compound & space group & case & method & result & expt. \\
\hline
TaVRu$_{2}$ & I4/mmm, No. 139 & - & GGA-PBEsol & maximum local magnetic moment 0.34 μB; magnetic polarization J 0.00 T; magnitude of the spin polarisation P at the Fermi energy 0.00 %; min(E$_{non}$-FM) − E$_{FM}$ -23 meV per magnetic atom & - \\
NaMgSi$_{3}$N$_{5}$ & P2$_{1}$, No. 4 & - & r²SCAN & total magnetic moment per atom 0.00 μ_B/atom & - \\
CsFeSe$_{2}$(11$\bar{2}$) surface & C2/c, No. 15 & - & r2SCAN+rVV10 & γ$_{surf}$ 0.38 J/m^2 & - \\
KMoO$_{2}$ & R$\bar{3}$m, No. 166 & start: HSE06 & DFT (HSE06) & HSE06 band gap before the G0W0 quasiparticle correction 3.05 eV & - \\
Ge$_{2}$TcO$_{6}$ & Pnnm, No. 58 & - & HSE & calculated E$_{g}$^dir 2.90 eV; D$_{calc}$ 6.36 g/cm³; formation energy ΔE$_{cp}$ relative to the most competing phases 20 meV/atom & - \\
CrSeBr & P-3m1 & - & HSE & calculated energy band gap 1.61 eV & - \\
AlWO$_{4}$ & P$\bar{1}$, No. 2 & - & r²SCAN & mean atomic volume 9.8 A^3/atom & AlWO4 (C2/m): volume 9.78 Å³/atom (diffraction) \\
YFeInGaN4 & Pmn21 & - & r²SCAN & maximum local magnetic moment 3.39 μB; magnetic polarization J 0.00 T & - \\
NbMnSb & F$\bar{4}$3m, No. 216 & - & r²SCAN & mean atomic volume 18.8 A^3/atom & - \\
Cs$_{4}$SiTe$_{4}$ & P$\bar{4}$3m, No. 215 & - & AFQMC on cohesion (with the RPA's size correction) & AFQMC atomization energy per atom 2.88 eV per atom; proportion of the cohesion energy arising from correlation effects 41 % & - \\
RbN$_{2}$ & Immm, No. 71 & - & r²SCAN & total magnetic moment per atom 0.00 μ_B/atom & - \\
Y$_{2}$HfSi & I4/mmm, No. 139 & - & r²SCAN & total magnetic moment per atom 0.00 μ_B/atom & - \\
FeScO3 & Pnma & - & r²SCAN & maximum local magnetic moment 3.77 μB; magnetic polarization J 0.00 T; min(E$_{non}$-FM) − E$_{FM}$ -269 meV per magnetic atom & FeScO3 (R3c): ordered moment 3.71 μB (for Fe, roughly, at 5 K) \\
Zn$_{5}$Cr$_{2}$N$_{7}$ & Cc, No. 9 & - & r²SCAN & maximum local magnetic moment 0.66 μB; magnetic polarization J 0.07 T; magnitude of the spin polarisation P at the Fermi energy 100 %; min(E$_{non}$-FM) − E$_{FM}$ 9 meV per magnetic atom & - \\
Ga$_{2}$V$_{4}$S$_{7}$ & R3m, No. 160 & - & r²SCAN & bulk modulus K 38 GPa & - \\
ordered AlAs$_{0.8}$P$_{0.2}$ & P2$_{1}$, No. 4 & - & r2SCAN+rVV10 & D$_{calc}$ 3.48 g/cm³; formation energy ΔE$_{cp}$ relative to the most competing phases 7 meV/atom; cohesive energy per atom 4.08 eV per atom & - \\